First-principles data

Bi2In4S9 (space group P-3c1) by phonons at Γ and the response to a field (r²SCAN) → static dielectric constant used in AMSET 26.3, polar phonon effective energy ħω_eff 33 meV
Ti₃In₂ (space group R3̄m, no. 166) by r²SCAN, from the Fermi surface → average plasma frequency ωp 1.88 eV
Cu2MgGeSe4 (space group I-4) by DFT (r2SCAN) → clamped-ion permittivity ε∞ computed with the r2SCAN functional 10.06
PtSbTe (space group P213) by optB86b-vdW → theoretical density 10.24 g cm⁻³, energy relative to competing phases 33 meV atom⁻¹, electronic density of states at the Fermi level N(EF) 0.46 per eV per atom
chalcopyrite magnesium silicon phosphide (space group I4̄2d, no. 122) by DFT (r2SCAN) → κL along a at 300 K (BTE, r2SCAN) 26.69 W/mK, lattice contribution to the thermal conductivity along b at 300 K (Boltzmann transport, r2SCAN meta-GGA) 26.69 W/mK, κL,c(300 K) from DFT (r2SCAN) + phonon BTE 26.11 W/mK, phonon mean free path at 50% cumulative lattice thermal conductivity at 300 K (BTE, r2SCAN) 203.1 nm, direction-averaged phonon thermal conductivity of the isotopically pure crystal at 300 K from the Boltzmann transport equation with r2SCAN 27.11 W/mK, τ_4ph⁻¹/τ_tot⁻¹ for heat-carrying modes (r2SCAN-BTE, T = 300 K) 6.2 %
Sc4AsTe3 (space group P-3m1) by r²SCAN+rVV10 → volume 23.8 Å3/atom
V₃Te₄ (space group C2/m, no. 12) by r²SCAN+rVV10 → theoretical density 6.59 g cm⁻³, energy relative to competing phases 0 meV atom⁻¹, atomization energy per atom 4.14 eV/atom, electronic density of states at the Fermi level N(EF) 0.18 per eV per atom
HfZrCO (space group R3m, no. 160), (0001)-oriented surface by DFT (r2SCAN) → surface energy σ 1.28 J m⁻²
ZnSc₂O₄ (space group Fd3̄m, no. 227) by AMSET without the carriers' screening of phonons (r²SCAN's bands fitted to HSE06's, with spin-orbit coupling) → relative contribution of polar optical phonons to hole scattering in the pure crystal at 600 K 98 %, p-type power factor anisotropy at 600 K (AMSET, best-axis peak over worst-axis value at the same doping) 1.0, maximum p-type power factor along the best axis at 600 K from AMSET 7.0 μW/(cm K²), p-type conductivity at p = 10¹⁹ cm⁻³ and 600 K (AMSET) 4 S/cm, μh (p = 10¹⁹ cm⁻³, 600 K, AMSET) 2 cm² V⁻¹ s⁻¹
monoclinic perovskite bismuth manganite (space group C2/c, no. 15), temperature: 300 by hybrid DFT (HSE06) → fractional four-phonon scattering rate Γ4/Γ_tot of heat-carrying phonons at 300 K from the HSE06 Boltzmann transport equation (BTE) 15.7 %, Λ50 at 300 K (phonon BTE, HSE06) 16.2 nm
BaSrMgP₂ (space group Cmc2₁, no. 36) by phonons at Γ and the response to a field (r²SCAN+rVV10) → static dielectric constant used in AMSET 14.7, polar phonon effective energy ħω_eff 34 meV
hexagonal perovskite Ba₅Nb₄O₁₅ by HSEsol → calculated minimum direct band gap 4.26 eV, bandgap calculated with spin–orbit coupling (SOC) 4.20 eV, theoretical density 6.46 g cm⁻³, energy relative to competing phases -41 meV atom⁻¹ [measured: smallest direct gap = 3.9 eV (powder, diffuse reflectance), optical gap = 3.91 eV (at an unstated temperature, from the onset of diffuse reflectance, on a powder)]
monoclinic wolframite scandium niobate by hybrid DFT (HSE06) → calculated minimum direct band gap 5.17 eV [measured: band gap = 4.8 eV (monoclinic wolframite-type, powder, UV-vis diffuse reflectance)]
CdPo (space group F-43m), (331) surface by r²SCAN+rVV10 → surface energy σ 0.40 J m⁻²
K₆Ti₂O₇ (space group P2₁/c, no. 14), (102̄)-oriented surface by DFT (r2SCAN) → surface energy σ 0.35 J m⁻²
RbNaCd3O4 (space group Cm) by DFT (r2SCAN) → bulk elastic modulus 63 GPa
SrSc2F8 (space group C2/m) by DD-RSH-CAM with spin-orbit coupling → calculated bandgap 11.95 eV
Ba₃CaPd (space group Cm, no. 8) by DFT (r2SCAN) → ΔEf -0.26 eV/atom
Mg₂GaPN₄ (space group Pmn2₁, no. 31) by DFT (r2SCAN) → κL along a at 300 K (BTE, r2SCAN) 46.84 W/mK, lattice contribution to the thermal conductivity along b at 300 K (Boltzmann transport, r2SCAN meta-GGA) 33.10 W/mK, κL,c(300 K) from DFT (r2SCAN) + phonon BTE 50.43 W/mK, phonon mean free path at 50% cumulative lattice thermal conductivity at 300 K (BTE, r2SCAN) 218.6 nm, direction-averaged phonon thermal conductivity of the isotopically pure crystal at 300 K from the Boltzmann transport equation with r2SCAN 44.89 W/mK, τ_4ph⁻¹/τ_tot⁻¹ for heat-carrying modes (r2SCAN-BTE, T = 300 K) 1.9 %
CaTi2O4 (space group Cmcm) by DFT (r2SCAN) → ΔEf -3.23 eV/atom
CaIn2O4 (space group Fd-3m) by DFT (r2SCAN) → theoretical density 5.55 g cm⁻³, energy relative to competing phases 15 meV atom⁻¹, atomization energy per atom 4.84 eV/atom
SrP₂ (space group P2₁/c, no. 14) by AMSET without the carriers' screening of phonons (r²SCAN's bands fitted to HSE06's, with spin-orbit coupling) → AMSET electron drift mobility at T = 600 K 17 cm² V⁻¹ s⁻¹, maximum n-type power factor at 600 K (AMSET) 4.4 μW/(cm K²), Seebeck coefficient calculated with AMSET at 600 K and an electron concentration of 10¹⁹ cm⁻³ -322 μV K⁻¹, peak n-type ZT at 600 K with an assumed lattice thermal conductivity 0.22, μe (AMSET, 600 K, second-best axis) 11 cm² V⁻¹ s⁻¹, Fröhlich scattering rate for electrons in the pristine material at 600 K 171.3 per ps
ZrCu₂Al₅ (space group I4/mmm, no. 139) by DFT (r2SCAN) → spectral bandwidth of optical hyperbolicity 0.14 eV, chroma √(a*² + b*²) 1, L* value 79, color coordinate a* -1, CIELAB b* 1, smallest eigenvalue of the plasma frequency tensor 3.44 eV
ZnNi₂O₄ (space group I4₁/a, no. 88) by Boltzmann equation in r²SCAN+U → wave-like tunneling fraction of the lattice thermal conductivity at 300 K from the Boltzmann transport equation with r2SCAN+U 2.00 %, mean fractional linewidth ⟨Γ/ω⟩ at T = 300 K from the r2SCAN+U phonon Boltzmann equation 1.00 %
ST12 germanium by G0W0 from r²SCAN (with r²SCAN's spin-orbit coupling added) → calculated G0W0+SOC direct band gap 0.91 eV, lowest direct bandgap relative to the fundamental bandgap (one-shot GW with spin-orbit interaction) 0.00 eV
wolframite-type manganese molybdate, temperature: 300 by Boltzmann equation in PET-OMat, on a structure that the potential relaxed and DFT didn't (remark: without scattering by spins) → average κL at 300 K (MLIP, BTE) 4.01 W/mK, phonon thermal conductivity in the direction of highest conductivity at 300 K from Boltzmann transport calculations with an ML potential 6.03 W/mK, lowest principal lattice thermal conductivity (LTC) at 300 K from a phonon BTE calculation with a machine learning potential (MLP) 2.40 W/mK, κph anisotropy ratio (max/min, 300 K, MLFF + BTE) 2.51, direction-averaged LTC in the isotopically pure limit at 300 K (MLP-based phonon BTE) 4.03 W/mK, κph(300 K) along a from Boltzmann transport with a machine-learned force field 3.60 W/mK
alpha-sodium monouranate by AMSET (on r²SCAN's bands) → electron mobility in the photodiode 0.8 cm² V⁻¹ s⁻¹, μh (photodiode) 1.7 cm² V⁻¹ s⁻¹
BaNiIn₂ (space group Cmcm, no. 63) by DFT (r2SCAN) → bulk elastic modulus 47 GPa
Y₁₁Ni₄Al₉ (space group Cmmm, no. 65) by DFT (r2SCAN) → electrical resistivity due to phonon scattering at 300 K in the direction of highest conductivity, calculated with r²SCAN 26.35 μΩ cm, ratio of the largest to the smallest principal resistivity calculated with r2SCAN 5.84, r2SCAN electron-phonon resistivity at 77 K in the Ziman approximation 8.55 μΩ cm, relative temperature coefficient of the electron-phonon resistivity, d(ln ρ)/dT, at 300 K 0.365 % per K, Drude relaxation time at 300 K (r2SCAN) 13.5 fs, intraband plasma energy at the r2SCAN level 2.55 eV
BaSrZn (space group P4/nmm, no. 129) by isotropic Eliashberg theory in r²SCAN → superconducting Tc within the isotropic approximation to Eliashberg theory 0.0 K
CeMg2Si2-type BaPd₂As₂ by DFT-PBEsol → room-temperature resistivity 39.1 μΩ cm
wurtzite AlN (space group P63mc) by r²SCANh → volume 10.3 Å3/atom [measured: volume = 10.43 Å³/atom (diffraction)]